Calculations on the (100) surface plane of IrNiGe2 (space group Pmn2_1) (t_film = 7.3 Å) with PBE yield a near-Fermi-level density of states (DOS, window half-width ≈ 0.2 eV) of 0.602 states/eV per atom.

Calculations on the (100) surface plane of NaSn2 (space group Fmmm) (t_film = 7.0 Å) with PBEsol yield an electron work function of 3.47 eV.

In experiments on SnF2 (C2/c), the formation enthalpy is -672.1 kJ/mol, or -2.322 eV per atom (at 298 K, by solution calorimetry). With SevenNet-l3i5 (machine-learned potential), we obtain for SnF2 (stannous fluoride) (space group Fm-3m) an enthalpy of formation of -2.25 eV per atom.

Measurements on LiH (Fm-3m) find a = 4.08 Å (NaCl type, 298 K) and a density of 0.78 g/cm³ (288 to 293 K). Calculations on LiH (space group Fm-3m) with PBEsol yield a cell length a of 4.002 angstrom, a density of 0.824 g/cm³, an average distance from each atom to its closest neighbor of 2.001 angstrom and an average distance between Li and its 6 nearest neighbours of 2.001 angstrom.

With PBEsol, we obtain for MoSi3C4 (space group P3m1) an enthalpy of formation of 0.04 eV per atom.

With PBE, we obtain for a neutral copper monovacancy (11-fold site) in LaPdCu4 (space group R3m) (24-site supercell) a near-Fermi-level density of states (DOS, window half-width ≈ 0.4 eV) of 0.412 states/eV per atom.

With PBE, we obtain for a neutral K vacancy in K2NiF4 (space group I4/mmm) (28-atom cell) (remark: doubtful) a cell spin magnetic moment of 0.079 μB and a maximum atom-resolved spin moment of 1.711 μB.

Calculations on the (110) surface plane of ZrSiO4 (zirconium silicate) (space group I4_1/amd) (t_film = 9.3 Å) with HSE06@PBE yield an ionization potential of 9.08 eV.